Y$_5$InTe$_4$ [I4/m, no. 87] | r2SCAN+rVV10 | bulk modulus 63 GPa
TlInS$_2$-III | r2SCAN+rVV10 | bulk modulus 57 GPa
NdNiB5O10 [P21/c] | DFT-r2SCAN | bulk modulus 167 GPa
Sr$_2$Cu$_5$Al$_5$ [Cmmm, no. 65] | DFT-r2SCAN | bulk modulus 84 GPa
AgRuTe4 [P2/m] | DFT-r2SCAN | bulk modulus 36 GPa
ScMoN$_2$ [R$\bar{3}$m, no. 166] | DFT-r2SCAN | bulk modulus 254 GPa
Na6ZnO4 [P63mc] | r2SCAN+rVV10 | bulk modulus 64 GPa
Ca$_3$SnSe$_4$ [R$\bar{3}$m, no. 166] | r2SCAN+rVV10 | bulk modulus 54 GPa
La$_4$ZrN$_4$ [P$\bar{3}$m1, no. 164], NSP calculation | DFT-r2SCAN | bulk modulus 84 GPa
wollastonite-type CaGeO$_3$ | DFT-r2SCAN | bulk modulus 88 GPa; vs experimental value: bulk modulus = 82 GPa (wollastonite)
Zr$_2$PS$_2$ [R$\bar{3}$m, no. 166] | DFT-r2SCAN | bulk modulus 37 GPa
Be$_7$FeAl$_8$Si$_8$N$_{24}$ [P1, no. 1] | DFT-r2SCAN | bulk modulus 219 GPa
Zr2RuGa3 [P63/mmc] | r2SCAN+rVV10 | bulk modulus 155 GPa
TlScTe2 [R-3m] | DFT-r2SCAN | bulk modulus 37 GPa
beta-V$_2$N | DFT-r2SCAN | bulk modulus 287 GPa
Ta$_5$W$_3$ [P4/mmm, no. 123] | r2SCAN+rVV10 | bulk modulus 244 GPa
Rb$_2$PtC$_2$ [P$\bar{3}$m1, no. 164] | DFT-r2SCAN | bulk modulus 40 GPa
HfNbNi$_6$ [Pmm2, no. 25] | DFT-r2SCAN | bulk modulus 213 GPa
Y$_2$Zn$_3$ [Cmmm, no. 65] | DFT-r2SCAN | bulk modulus 64 GPa
Rh2MnAl [Fm-3m] | DFT-r2SCAN | bulk modulus 198 GPa
TaRh$_6$In$_5$ [Cmmm, no. 65] | DFT-r2SCAN | bulk modulus 178 GPa
Th$_2$S$_3$ [Pnma, no. 62] | DFT-r2SCAN | bulk modulus 99 GPa
NaEuOsH$_6$ [F$\bar{4}$3m, no. 216] | DFT-r2SCAN | bulk modulus 48 GPa
Ca3Sn2O7 [Cmc21] | r2SCAN+rVV10 | bulk modulus 151 GPa
Sc4Se5S [C2/m] | r2SCAN+rVV10 | bulk modulus 54 GPa
Mg2Ir5GeB2 [P4/mbm] | DFT-r2SCAN | bulk modulus 245 GPa
Sb$_4$SeS$_2$ [R$\bar{3}$m, no. 166] | r2SCAN+D4 | bulk modulus 33 GPa
Cs$_2$Pd$_2$Hg [Immm, no. 71] | DFT-r2SCAN | bulk modulus 30 GPa
ScHf5N6 [C2/m] | DFT-r2SCAN | bulk modulus 271 GPa
LuVO4 [Cmcm] | DFT-r2SCAN | bulk modulus 81 GPa; vs experimental value: LuVO4 (I41/amd): bulk modulus = 147 GPa (powder, high-pressure X-ray diffraction in methanol-ethanol)
Lu$_2$Ni$_2$GaGe$_3$ [Immm, no. 71] | DFT-r2SCAN | bulk modulus 116 GPa
CaZn$_{15}$V$_{16}$O$_{48}$ [P1, no. 1] | r2SCAN+U | bulk modulus 157 GPa